Calculated properties

1. tetragonal Ba2PdHg3Ga4 (space group P-4m2, No. 115): MS1 density of states within about 0.2 eV of the Fermi level 0.443 states/eV per atom
2. tetragonal SnSi4CGe4 (space group I-4m2, No. 119), under +4.5% shear between [110] and [001]: TM density of states within about 0.2 eV of the Fermi level 0.173 states/eV per atom
3. orthorhombic HfZr3Mo2Si4 (space group Amm2, No. 38), under biaxial strain of +1% in the (001) plane: HSE06 density of states within about 0.2 eV of the Fermi level 0.272 states/eV per atom, energy relative to the unstrained cell 3.687 meV/atom, mean in-plane stress, positive in tension 3.408 GPa
4. Sr2Ti2Sb2OF2 (space group I4/mmm): LDA (VWN) density of states within about 0.2 eV of the Fermi level 0.410 states/eV per atom
5. trigonal Pt2Al3 (space group P-3m1, No. 164), +1% uniaxial strain parallel to [11-20]: BLYP density of states within about 0.2 eV of the Fermi level 0.175 states/eV per atom
6. MnNF (space group Pmn21), at 4 GPa: LDA density of states within about 0.2 eV of the Fermi level 0.495 states/eV per atom, largest spin moment on one atom 1.780 μB
7. tetragonal TiRh, ε_biax = +2% in the (001) plane, all other strains zero: r²SCAN-L density of states within about 0.2 eV of the Fermi level 1.361 states/eV per atom, mean Fermi velocity 3.267 10⁵ m/s, energy relative to the unstrained cell 13.92 meV/atom, mean in-plane stress, positive in tension 7.399 GPa
8. Hf4ZrVN4 (space group Cm): HSE06 density of states within about 0.2 eV of the Fermi level 0.353 states/eV per atom
9. trigonal ZrSnSe2Te2 (space group P-3m1, No. 164): r²SCAN+rVV10 density of states within about 0.2 eV of the Fermi level 0.158 states/eV per atom
10. tetragonal AgPtAu6 (space group I4/mmm, No. 139), under biaxial strain of +0.75% in the (110) plane: r²SCAN (remark: doubtful) density of states within about 0.2 eV of the Fermi level 0.288 states/eV per atom, energy relative to the unstrained cell 0.777 meV/atom
11. Os3Pd4 (space group C2/m): HSE12s density of states within about 0.2 eV of the Fermi level 0.723 states/eV per atom
12. tetragonal NbNi2 (space group I4/mmm, No. 139): HSE06 density of states within about 0.2 eV of the Fermi level 0.347 states/eV per atom, mean Fermi velocity 5.317 10⁵ m/s, shear modulus (Hill average) 84.36 GPa, Young's modulus (Hill average) 224.5 GPa, elastic constant C11 298.4 GPa, elastic constant C12 211.3 GPa
13. hexagonal Pd3Co (space group P63/mmc, No. 194), under biaxial strain of +1.5% in the (0001) plane: r²SCAN density of states within about 0.2 eV of the Fermi level 1.103 states/eV per atom, spin polarisation near the Fermi level -77.48 %, largest spin moment on one atom 2.287 μB; vs experiment: unstrained Pd3Co (alloy, Fm-3m): ordered moment 2 μB (for Co, neutron diffuse scattering)
14. ThCr2Si2-type NpCo2Si2: LDA (remark: not the ground state; doubtful: the run may have ended in a false, metastable or unconverged electronic or spin state) density of states within about 0.2 eV of the Fermi level 3.082 states/eV per atom, spin polarisation near the Fermi level 3.32 %, largest spin moment on one atom 0.116 μB
15. Y2PtPd3 (space group R-3m): TASK density of states within about 0.2 eV of the Fermi level 0.413 states/eV per atom
16. WPd6Ga (space group P4/mmm): LDA (VWN) density of states within about 0.2 eV of the Fermi level 0.717 states/eV per atom
17. YPt7 (space group Fm-3m): HSE06 (remark: doubtful) density of states within about 0.2 eV of the Fermi level 0.714 states/eV per atom
18. 2H-NbSe2 (space group P63/mmc): GFN1-xTB (tight binding) density of states within about 0.2 eV of the Fermi level 1.508 states/eV per atom
19. cubic BaMoS3 (space group Pm-3m, No. 221): HSE06 density of states within about 0.2 eV of the Fermi level 0.433 states/eV per atom
20. tetragonal Ir2PtNi (space group P4/mmm, No. 123): HSE06 density of states within about 0.2 eV of the Fermi level 0.921 states/eV per atom, mean Fermi velocity 4.698 10⁵ m/s
21. hexagonal Pu2Co (space group P-62m, No. 189), under biaxial strain of +3.6% in the (0001) plane: SOGGA density of states within about 0.2 eV of the Fermi level 3.619 states/eV per atom, spin polarisation near the Fermi level 70.29 %, largest spin moment on one atom 5.136 μB
22. tetragonal FeCo2PdN (space group P4/mmm, No. 123): PBEsol density of states within about 0.2 eV of the Fermi level 0.929 states/eV per atom, spin polarisation near the Fermi level -60.58 %, largest spin moment on one atom 2.624 μB
23. orthorhombic TiTaCr (space group Imma, No. 74): HSE06 density of states within about 0.2 eV of the Fermi level 0.592 states/eV per atom, shear modulus (Hill average) 66.84 GPa, Young's modulus (Hill average) 180.3 GPa, Poisson's ratio (Hill average) 0.349, longitudinal speed of sound in a polycrystal 5.301 km/s, transverse speed of sound in a polycrystal 2.554 km/s
24. Ta2Co (space group I4/mcm), +2% biaxial strain in the (110) plane, other dimensions held: TM (remark: doubtful: the average over energy may be far from the value at the Fermi level itself, and can even change the other way) density of states within about 0.2 eV of the Fermi level 0.942 states/eV per atom
25. Ti2N2Se (space group P-3m1), on the lattice of Ti2N2S: HSE06 density of states within about 0.2 eV of the Fermi level 0.025 states/eV per atom, shear modulus (Hill average) 104.6 GPa, Young's modulus (Hill average) 271.2 GPa, elastic constant C11 339.6 GPa, elastic constant C12 178.6 GPa, elastic constant C13 148.3 GPa
26. L12 VRh3, under biaxial strain of +0.8% in the (001) plane: r²SCAN (remark: doubtful: the average over energy may be far from the value at the Fermi level itself, and can even change the other way) density of states within about 0.2 eV of the Fermi level 0.566 states/eV per atom
27. cubic bismuth monotelluride (BiTe) (space group Fm-3m, No. 225): WC+SOC density of states within about 0.2 eV of the Fermi level 0.561 states/eV per atom
28. orthorhombic ZrTa3Si2 (space group Fmm2, No. 42): SCAN density of states within about 0.2 eV of the Fermi level 0.567 states/eV per atom
29. U2N3 (space group P-3m1): PBEsol density of states within about 0.2 eV of the Fermi level 1.004 states/eV per atom, spin polarisation near the Fermi level 72.70 %
30. orthorhombic Hf2Rh3 (space group Immm, No. 71), at the lattice parameters of V2Rh3: vdW-DF density of states within about 0.2 eV of the Fermi level 0.593 states/eV per atom
31. orthorhombic PdSn3 (space group Pmmn, No. 59), under biaxial strain of +1% in the (001) plane: PBEsol (remark: doubtful: the k-mesh, or the interpolation on it, may be too coarse) density of states within about 0.2 eV of the Fermi level 0.439 states/eV per atom
32. tetragonal PbZnTe2 (space group P4/mmm, No. 123): HSE06 density of states within about 0.2 eV of the Fermi level 0.253 states/eV per atom